Simulation summary

- ZnBeGe2N4 (#40): DFT-LDA (remark: doubtful: it includes the strain energy of another functional's geometry) E_f -0.6 eV per atom
- AuBa2Si (#160): BEEF-vdW (remark: doubtful: it includes the strain energy of another functional's geometry) E_f -0.5 eV per atom
- PbSn3Ru2 (#42): HSE06 hybrid DFT E_f -0.1 eV per atom
- Ti2PtS4Se2 (Cm): rev-vdW-DF2 E_f -1.0 eV per atom
- CuCa3N2O (#123): MACE-MPA-0 (machine-learned potential) E_f -1.3 eV per atom
- CrTe3Se8 (P-3m1): rev-vdW-DF2 E_f -0.1 eV per atom
- AgNiSe3 (#12): r2SCAN meta-GGA E_f -0.2 eV per atom
- ZnPtSr (#129): DFT (PBEsol) E_f -0.6 eV per atom
- monoclinic TiBa2O4: HSE06 hybrid DFT E_f -3.1 eV per atom [measured: formation enthalpy -2243 kJ/mol]
- CaC12 (#191), free-standing 2D crystal, 1 monolayer: SCAN+rVV10 (remark: doubtful: it includes the strain energy of another functional's geometry) E_f 0.0 eV per atom
- Ga2Sr5 (#15): HSE06 hybrid DFT (remark: doubtful: it includes the strain energy of another functional's geometry) E_f -0.2 eV per atom
- NbTe2 (#187), free-standing 2D crystal, 1 monolayer: PET-OMAD-S (machine-learned potential) (remark: doubtful: it includes the strain energy of another functional's geometry) E_f -0.4 eV per atom
- AlSc2Si2 (#127): DFT-LDA E_f -0.8 eV per atom
- Ta2Ti3C4 (#12): SCAN+rVV10 (remark: doubtful: it includes the strain energy of another functional's geometry) E_f -0.9 eV per atom
- In4SrBa3P4 (#107): HSE06 hybrid DFT E_f -0.8 eV per atom
- AlMn3Cr2 (#123): DFT (PBEsol) E_f -0.2 eV per atom
- La4B2O4N (#8): DFT (PBEsol) E_f -2.3 eV per atom
- V2NiMnO7 (#5): HSE06 hybrid DFT (remark: not the ground state; doubtful: it relaxed to a cell whose proportions differ from the given one's by over 8%) E_f -2.2 eV per atom
- Ba3Ag7In2 (R-3m): r2SCAN meta-GGA E_f -0.2 eV per atom
- In5Hf2Lu (#65): r²SCAN+SOC (remark: doubtful: it includes the strain energy of another functional's geometry) E_f -0.2 eV per atom
- NbMn2S6 (C2/m): r²SCAN+rVV10 (remark: doubtful: it includes the strain energy of another functional's geometry) E_f -1.0 eV per atom
- Nb3C2 (#167): r2SCAN meta-GGA E_f -0.7 eV per atom
- CdAs2 (P21/c): PET-MAD-S 1.6 (machine-learned potential) E_f -0.1 eV per atom [measured: CdAs2 (I4122): formation enthalpy -17.6 kJ/mol (298.15 K)]
- Fe9WVTi (#160): r2SCAN meta-GGA (remark: doubtful: it includes the strain energy of another functional's geometry) E_f 0.3 eV per atom